DFT results

pseudolyonsite (Cu3V2O8) by SOGGA11 (remark: not the ground state; doubtful: the moment doesn't fit the electron count, so bands are partly filled on this k-mesh) => largest spin moment on one atom 0.601 μB
monoclinic YFeF6 (100) surface (C2/m), 13.1 Å film by PBEsol => largest spin moment on one atom 4.046 μB
rhombohedral SrPdF6 (R-3), substitutional O impurity at the F site, 1 in 24 by PBEsol (remark: doubtful) => largest spin moment on one atom 0.681 μB
cubic Li2O (Fm-3m), substitutional Ge impurity at the O site, 1 in 16 by r2SCAN (remark: doubtful: two programs disagree under PBEsol) => largest spin moment on one atom 0.702 μB
FeAsO4 (P-1) by PBEsol => largest spin moment on one atom 3.727 μB; vs measured: FeAsO4 (P21/c): ordered moment = 4.01 μB (for Fe, 4.2 K, time-of-flight neutron powder diffraction)
tetragonal Cs2RhF4Cl2 (100) surface (I4/mmm), 10.4 Å film by HSE03 => largest spin moment on one atom 0.694 μB
YAlO3 (Pnma), W substituting for Al, 1 in 8 by HISS (remark: doubtful: differences from other cells or methods may come from unequal k-meshes, smearings or other settings) => largest spin moment on one atom 1.609 μB
KLiMnCl6 (P312) by r²SCAN+rVV10 => largest spin moment on one atom 2.987 μB